DFT results

With GGA-PBEsol, we obtain for the neutral point defect V(As) (site 1 of 5) in ordered In₀.₄Al₀.₆As in Cm (30-atom host supercell, chemical potentials taken from the elemental phases) (remark: doubtful) a formation energy of 3.75 eV.

Calculations on the point defect Br(S) (site 4 of 4) in ordered Hg₀.₂₅Zn₀.₇₅S in P3m1 (with 6.25% bromine and +0.75% equibiaxial strain parallel to (0001) in the ordered crystal's frame) with GGA-PBE yield a lattice constant a of 3.958 Å, a lattice constant c of 13.29 Å, a mean distance from the doped site to its 4 nearest neighbours of 2.857 Å and a change in volume per atom of 2.621 %.

Calculations on a 2D sheet of ZrSSe in P-3m1 (N = 2 layers) with HSE yield an ionization energy of 6.22 eV.

Calculations on the (100) surface of LaSbTe in P4/nmm (8.8-Å-thick slab) with MACE-MPA-0 (machine-learned potential) yield a surface energy of 0.64 J/m2.

Calculations on Na6AgAuO2 in Fm-3m with BLYP+D3(BJ) yield a formation energy of -1.10 eV/atom.

Calculations on the (100) surface of rutile VO2 in P42/mnm (11.4 Å film) with GGA-PBEsol yield a net magnetic moment of 0.33 μB/atom.

Calculations on the (010) surface of IrCu₂Al₃ in Cmmm (12.5-Å-thick slab) with optB88-vdW yield a density of states within about 0.2 eV of the Fermi level of 0.299 states/eV per atom.

With GGA-PBEsol, we obtain for a neutral S vacancy (site 4 of 6) in Cd5HgS6 in Pm (24-atom cell) a mean outward shift of the defect site's first shell of neighbours of -0.225 Å and a largest shift of a host atom of 1.135 Å.

In experiments on GeSe (Pnma), the band gap is 1.26 eV (nanostructure, 4 layers, diffuse reflectance). Calculations on a 2D sheet of α-germanium selenide in Pnma (N = 4 layers) with PBE0@PBE yield a calculated band gap of 1.93 eV.

With GGA-PBE, we obtain for the neutral point defect V(F) in rubidium hexafluorobismuthate in R-3 (biaxially strained by +2% in the (0001) plane, cell of 24 atoms) a calculated widest gap near the Fermi level of 3.542 eV and a calculated gap between filled and empty levels of 0.448 eV.

With WC, we obtain for the point defect Sb(Ge) in ordered WGe₀.₅Si₁.₅ in P2/m (1-in-4 replacement) a density of states within about 0.4 eV of the Fermi level of 0.190 states/eV per atom.

With GGA-PBEsol, we obtain for zinc-blende gallium antimonide in F-43m a volume of 28.6 Å³/atom.

With GGA-PBEsol, we obtain for the point defect Sb(Sn) in IrSn₂ in Fm-3m (25% Sb substitution) a density of states within about 0.4 eV of the Fermi level of 0.297 states/eV per atom.

Measurements on ZrAl3 (I4/mmm) find a volume of 17.28 Å³/atom (diffraction). With r²SCAN, we obtain for D023 zirconium trialuminide a volume of 17.2 Å³/atom.

When BaSe (cubic, Fm-3m) is measured, the electron affinity is 0.95 eV (298 K). With GGA-PBEsol, we obtain for the (001) surface of rock-salt barium selenide in Fm-3m (16.4-Å-thick slab) an electron affinity of 2.54 eV.

With GGA-PBE, we obtain for the (100) surface of ferroelectric orthorhombic hafnium oxide (7.8-Å-thick slab) (remark: doubtful: it includes the strain energy of another functional's geometry) a surface energy of 1.18 J/m2.

Calculations on the (11-20) surface of Si3C in P3m1 (5.1 Å film) with GGA-PBEsol yield a calculated band gap of 0.00 eV.

When PbSe (Fm-3m) is measured, the volume is 28.67 Å³/atom (298 K, diffraction). With GGA-PBEsol, we obtain for rock-salt lead selenide a volume of 28.3 Å³/atom.

With vdW-DF-cx, we obtain for the (001) surface of HfTa₂C₃ in I4/mmm (20.2-Å-thick slab) (remark: doubtful: it includes the strain energy of another functional's geometry) a surface energy of 2.12 J/m2.

Calculations on Mg₂Zn₄S₃Se₃ in P3m1 with PBEsol0 yield a calculated widest gap near the Fermi level of 3.417 eV and a calculated gap between filled and empty levels of 3.417 eV.

Calculations on a (100) slab of CsNa₂BO₃ (thickness of about 9 Å, with substitution of the outermost O by S) with PBE0@PBE yield a calculated band gap of 3.62 eV.

With rSCAN, we obtain for the (100) surface of BSbO₄ in I-4 (9.6-Å-thick slab) an electron affinity of 3.84 eV.

Calculations on the (11-20) surface of K2Pb2PSb in P3m1 (6.7 Å film) with GGA-PBE yield a calculated smallest direct gap of 0.551 eV.

With vdW-DF-cx, we obtain for a (100) slab of VReSi₄ (t_film ≈ 8 Å, surface ∥ parent {001}_tet, Ga replacing the outermost Si) a density of states within about 0.2 eV of the Fermi level of 0.748 states/eV per atom.

With GGA-PBEsol, we obtain for Cd3ZnSe2S2 in Pmm2 an energy of mixing from Cd3ZnSe4 and Cd3ZnS4 in the Pmm2 structure of 8.254 meV/atom.

With MACE-MPA-0+D3(BJ) (machine-learned potential), we obtain for MgCdZnO₃ in P3m1 a volume of 13.4 Å³/atom.

Calculations on InGaAlN₃ in P3m1 with GGA-PBE (remark: without LO-TO splitting) yield a highest zone-center phonon frequency of 739 cm-1.

With PBE+D3(BJ), we obtain for Ta₂W₂Se₅Te₃ in P3m1 (remark: doubtful) a density of states within about 0.4 eV of the Fermi level of 0.438 states/eV per atom.

In the lab, Pt (fcc (A1), Fm-3m) shows a work function of 5.3 eV (thermionic). Calculations on the (001) surface of platinum in Fm-3m (7.9-Å-thick slab) with PBE+rVV10L yield a work function of 5.73 eV.

Calculations on the (101) surface of cupric oxide in P4₂/mmc (5.1-Å-thick slab) with RPBE (remark: doubtful: it includes the strain energy of another functional's geometry) yield a surface energy of 0.28 J/m2.

Experiment gives Cu2TlSe2 (I4/mmm) a formation enthalpy of -118.6 kJ/mol (298 K, EMF of cells with a Cu+ solid electrolyte). With PET-MAD-S 1.6 (machine-learned potential), we obtain for Cu₂TlSe₂ in I4/mmm a formation energy of -0.32 eV/atom.

With PET-OMAD-S+D3(BJ) (machine-learned potential), we obtain for Bi2Sb2STe5 in Pm a volume of 29.2 Å³/atom.